Task: estimate the HSE06 result for Si39C41 (space group Cm).
Answer: volume 10.2 Å³ per atom

Task: estimate the r²SCAN result for monoclinic Fe3Mn2 (space group C2/c, #15).
Answer: site magnetic moment (max.) 3.61 μB, magnetisation μ0M 2.78 T, modulus of the electron spin polarization P(EF) 47 % and energy change from FM to the most stable non-FM ordering 44 meV per magnetic atom

Q: What does DD-RSH-CAM give for monoclinic Zn3TeS2 (space group Cc, #9)?
A: The bandgap calculated with the DD-RSH-CAM functional is 3.01 eV.

Q: What does r2SCAN+rVV10 give for a (1 0 0) slab of monoclinic Os2Te3Se (space group P21, #4)?
A: The surface energy γ is 1.33 J m-2.

Task: estimate the r²SCAN result for cubic ZnRh2Mn (space group Fm-3m, #225).
Answer: compression modulus 187 GPa

Task: estimate the r2SCAN+rVV10 result for rhombohedral LiMg10O10HF2 (space group R-3m, #166).
Answer: ΔHf -2.97 eV/atom

Q: What does HSEsol give for Ba23HgSb8(BO3)8 (space group P3m1)?
A: The theoretical energy gap is 1.29 eV.

When BAsO4 (I-4) is measured, the volume is 11.26 Å³/atom (diffraction).
Q: What does r2SCAN+rVV10 give for cristobalite-type BAsO4?
A: The volume is 11.2 Å³ per atom.

In the lab, PbO2 (P42/mnm) shows a volume of 13.88 Å³/atom (diffraction).
Task: estimate the r²SCAN result for PbO2 (space group P-1).
Answer: volume 15.3 Å³ per atom

Task: estimate the r2SCAN+rVV10 result for BaCdSiSe4 (space group I222).
Answer: theoretical density 4.82 g/cc, energy relative to competing phases 25 meV per atom and cohesion energy 3.90 eV/atom

Q: What does r2SCAN+rVV10 give for tetragonal Ga5AgBa4Se12 (space group P-4, #81)?
A: The ΔHf is -1.35 eV/atom.

Task: estimate the r²SCAN result for a (0 0 1) slab of orthorhombic Pd3Tl2S4 (space group Fmmm, #69).
Answer: surface energy γ 0.12 J m-2

Task: estimate the r²SCAN result for monoclinic Nb2Pb2Sr7N6 (space group C2, #5).
Answer: ΔHf -1.07 eV/atom

Task: estimate the r²SCAN result for a (01-13) slab of trigonal Al2InScO6 (space group P-3m1, #164).
Answer: surface energy γ 1.43 J m-2

Q: What does DD-r2SCANH give for rhombohedral CuErO2 (space group R-3m, #166) (remark: 4f levels left out)?
A: The bandgap difference (lowest direct − fundamental, DD-r2SCANH) is 0.08 eV.

Task: estimate the r²SCAN result for a (01-12) slab of trigonal ReNb2 (space group P-3m1, #164).
Answer: surface energy γ 2.84 J m-2